Computed values

When a (100) film of TiWCu (about 8 Å thick (on the ordered crystal's own axes), with Ni for the outermost Cu) is calculated with hybrid DFT (HSE06), the D(E) averaged from about 0.2 eV below to about 0.2 eV above E_F is 0.485 states/eV per atom.
When the neutral phosphorus self-interstitial in orthorhombic ZnP₂O₄H₄ (#51) (44 atoms/cell) is calculated with optB86b-vdW, the calculated maximum gap around the Fermi energy is 2.050 eV and the calculated energy separation between the highest filled and lowest empty states is 1.007 eV.
We ran hybrid DFT (HSE06) on a neutral sulfur vacancy (next to 1 Nb and 2 Sn) in a sheet of NbSn₂S₆ (27 atoms/cell) and found that its D(E) averaged from about 0.4 eV below to about 0.4 eV above E_F is 0.174 states/eV per atom.
We ran DFT-PBEsol on EuHg (Pm-3m) and found that its mean Fermi velocity ⟨v_F⟩ is 2.322 10⁵ m/s, its degree of spin polarisation around E_F is 67.86 % and its maximum atom-resolved spin moment is 6.835 Bohr magnetons.
We ran hybrid DFT (HSE06) on the (100) tetragonal ordered Hf₀.₈Ti₀.₂C surface (#87) (14.4 Å thick film) (remark: doubtful: it includes the strain energy of another functional's geometry) and found that its E_surf is 2.56 J/m².
When a neutral molybdenum vacancy in monoclinic MoBr₄ (#12) (30 atoms/cell) is calculated with DFT (LDA) (remark: doubtful: the cell, or its vacuum, may be too small for this result), the total spin moment m_s of the cell is 1.935 Bohr magnetons and the maximum atom-resolved spin moment is 0.731 Bohr magnetons.
When the (110) tetragonal CaBi surface (#123) (13.1 Å thick film) is calculated with hybrid DFT (HSE06), the D(E) averaged from about 0.2 eV below to about 0.2 eV above E_F is 0.378 states/eV per atom.
When a substitutional titanium impurity at the zirconium site in cubic ScZrGa₄ (#216) (on 1 of 4 sublattice sites) is calculated with DFT (r2SCAN), the a-axis length is 7.399 angstrom, the average distance from the dopant site to its 16 nearest neighbors is 3.085 angstrom and the ΔV_atom/V_atom is -1.146 %.
We ran DFT (r2SCAN) on ZnCdGe2O6 (R3) and found that its density ρ is 6.947 g cm⁻³, its mean NN distance is 1.928 angstrom, its a-axis length is 5.156 angstrom, its cell length c is 13.05 angstrom, its average bond length from Zn to its 3 closest atoms is 2.037 angstrom and its average bond length from Cd to its 3 closest atoms is 2.153 angstrom.
We ran DFT (r2SCAN) on Cs3Rb2CuSb2 (R-3m) and found that its cell volume per atom is 42.4 Å^3/atom.
We ran hybrid DFT (HSE06) on the (112̄0) rhombohedral AgAlSe₂ surface (#166) (3.7 Å thick film) and found that its calculated lowest direct band-gap energy E_dir is 3.572 eV. Experiment gives bulk AgAlSe2 (I-42d) a band gap of 2.55 eV.
When a neutral O interstitial in Ru5CuAl6 (Immm) (24-atom cell, from the pure elements) is calculated with MACE-MPA-0 (machine-learned potential), the defect formation enthalpy ΔH_f is -0.58 eV.